Simulation summary

| Compound | Space group | Case | measured | Functional | Remark | Result |
|---|---|---|---|---|---|---|
| Ga4PAs3 | Amm2 | - | Ga4PAs3 (alloy, F-43m): band gap = 1.72 eV (film, photoluminescence) | PBEsol | - | calculated widest gap near the Fermi level 0.699 eV; calculated gap between filled and empty levels 0.699 eV |
| BaIrNiAs2 | I-4m2 | - | - | r2SCAN | - | lattice constant a 4.053 Å; lattice constant c 12.74 Å |
| Al4Ga3As7 | R3 | neutral antisite As on the Al sublattice (site 2 of 2), relative to the pure elements, supercell of 28 atoms | - | r2SCAN | - | formation energy 2.75 eV |
| platinum monoboride (PtB) | P-3m1 | (10-10) face, 15.9 Å thin film | - | PBEsol | doubtful | work function 5.52 eV |
| YGaI4 | C2/m | - | - | LDA | doubtful: it includes the strain energy of another functional's geometry | formation energy -1.37 eV per atom |
| AlCu4Ti3 | Pmm2 | Zn on the Al site, 1/4 substitution | - | optB88-vdW | doubtful: it includes the strain energy of another functional's geometry | substitution energy 0.62 eV |
| Mo2WTaSe8 | P-6m2 | Hf on the Mo site, 1/6 substitution | - | LAK | - | density of states within about 0.4 eV of the Fermi level 0.318 states/eV per atom |
| Sc6RuP2 | P31m | Hf substituting for Sc (11-fold site), 1 in 18 | - | r2SCAN+SOC | doubtful: it includes the strain energy of another functional's geometry | substitution energy 0.30 eV |
| RuSc6Ge2 (10-10) surface | P-62m | 6.2 Å thin film | - | N12 | - | density of states within about 0.2 eV of the Fermi level 0.967 states/eV per atom |
| CdLi2Ge (1 1 0) surface | Fm-3m | 6.7 Å thin film | - | r2SCAN | - | surface energy 0.69 J/m² |
| AlZr3Hf2 | Amm2 | - | - | rMS-RPBEl | - | formation energy -0.13 eV per atom |
| Bi2GaIn (1 1 0) surface | I-42d | 6.9 Å thin film | - | HSE06 | - | calculated smallest direct gap 0.493 eV |
| AgAu2PdBa6 | R3 | - | - | r2SCAN | - | density of states within about 0.4 eV of the Fermi level 0.691 states/eV per atom |
| V2Ta3CN4 | P-6m2 | Zr on the Ta site (site 1 of 2), 1/12 substitution | - | BEEF-vdW | doubtful: it includes the strain energy of another functional's geometry | substitution energy 0.19 eV |
| MgCs2Br4 | I4/mmm | - | - | PBEsol | - | bulk modulus 17 GPa |
| magnesium oxide (MgO) | - | Co on the Mg site, 1/27 substitution | - | PBEsol+DMFT | - | largest lasting moment of a d shell in the paramagnet 2.872 μB; largest instantaneous moment of a d shell 2.893 μB |